First-principles data

| Crystal | Space group | Case | measured | Functional | Result |
|---|---|---|---|---|---|
| cubic Sr2PtH6 | Fm-3m, cubic | - | - | r²SCAN | net magnetization 0.00 μ_B/atom |
| zinc blende InP | - | temperature: 300, bands: hse06, carriers: electrons, doping: 19 | band gap 1.35 eV (sphalerite, at Γ) | derived from HSE06 and from r²SCAN's bands fitted to HSE06's (with spin-orbit coupling) | computed band gap including spin-orbit coupling 1.35 eV |
| tetragonal TcRh2H2 | I4/mmm, tetragonal | - | - | r²SCAN | mass density 11.02 g/cm³; E_hull (compound itself excluded from the hull) 72 meV/atom; crystal binding energy relative to isolated atoms 4.40 eV per atom; Fermi-level density of states 0.50 per eV per atom |
| tetragonal Li3VS4 | I-42m, tetragonal | - | - | GW (G0W0@r²SCAN) | computed E_gap 3.18 eV |
| orthorhombic TiNiSi | Pnma | - | - | r²SCAN, from the Fermi surface | average plasma frequency 1.02 eV |
| tetragonal NaAlSe2 | I4/mcm, tetragonal | - | NaAlSe2 (C2/c): volume 24.88 Å³/atom (diffraction) | HSE06 | V/N 23.1 Å³/atom |
| orthorhombic KRa2LaO4 | Cmmm, orthorhombic | - | - | GW (G0W0@r²SCAN) | computed E_gap 4.33 eV |
| CsTa(BO3)2 | R-3m | - | - | r²SCAN | r2SCAN electronic dielectric constant 3.17 |
| orthorhombic La2Ir3Ge4 | Cmcm, orthorhombic | - | - | a learned potential, quasi-harmonic to first order, on a structure that the potential relaxed and DFT didn't | average linear thermal expansion coefficient at 300 K (machine-learning potential) 8.0 10⁻⁶/K; mean αL (ML potential, 300–1000 K) 8.3 10⁻⁶/K; thermodynamic Grüneisen parameter at 300 K computed with a machine-learned interatomic potential 1.66; MLIP-predicted isochoric thermal pressure coefficient at 300 K 3.40 MPa/K; linear thermal expansion coefficient along the a axis at 300 K from a machine-learning potential 9.7 10⁻⁶/K; αb (300 K, MLIP) 6.4 10⁻⁶/K |
| tetragonal Zn4N2Te | I-4, tetragonal | - | - | r²SCAN with independent particles and r²SCAN's gap | independent-particle electronic dielectric constant 6.73; spread in the absorption edge across light polarizations 0.22 eV |
| monoclinic KSbS2 | C2/c, monoclinic | - | - | r²SCAN, of the electrons alone, at long wavelengths | birefringence 0.708; refr. index 2.307 |
| hexagonal LaZnSi | P-6m2, hexagonal | - | - | r²SCAN | net magnetization 0.00 μ_B/atom |
| tetragonal Li2Hg3PbBi4 | P4/mmm, tetragonal | - | - | r²SCAN+rVV10, from the optical spectrum | intraband plasma frequency 7.75 eV |
| tetragonal K2PtH4 | P4_2/mnm, tetragonal | - | - | DD-r²SCANH with spin-orbit coupling | excess of the smallest direct bandgap over the fundamental bandgap at the DD-r2SCANH level 0.01 eV |
| monoclinic CaAl2O4 | P2_1, monoclinic | - | - | r²SCAN | net magnetization 0.00 μ_B/atom |
| CsPdTlSb2 | Cmcm | - | - | r²SCAN+rVV10 | V/N 33.4 Å³/atom |